formula & symmetry & functional & cell volume per atom [Å3/atom] & lab value \\
\hline
CaMg2Ge2 & P4/nmm & r2SCAN & 22.3 & - \\
AsCl11 & P-1 & r2SCAN+rVV10 & 25.6 & - \\
AgSe$_{2}$ & C2/m & r2SCAN+rVV10 & 23.2 & - \\
Fr$_{4}$CoO$_{4}$ & C2/m & r2SCAN+U+rVV10 & 24.4 & - \\
Sc13Zr3 & Amm2 & r2SCAN & 24.6 & - \\
K4Mg3H10 & I4/mmm & r2SCAN & 13.9 & - \\
CsLa(SO4)2 & P21/c & r2SCAN & 15.8 & volume = 15.53 Å³/atom (diffraction) \\
Rb$_{2}$Cu$_{3}$AcF$_{12}$ & R$\bar{3}$m & r2SCAN & 15.1 & - \\
Ni$_{2}$ZrSnO$_{6}$ & R3 & r2SCAN+U & 11.2 & - \\
PtAgAu & C2/m & r2SCAN & 16.6 & - \\
La$_{8}$Sn$_{5}$Te & I$\bar{4}$ & r2SCAN & 33.8 & - \\
Rb$_{2}$SnAs$_{2}$ & Ibam & r2SCAN+rVV10 & 35.9 & volume = 36.15 Å³/atom (diffraction) \\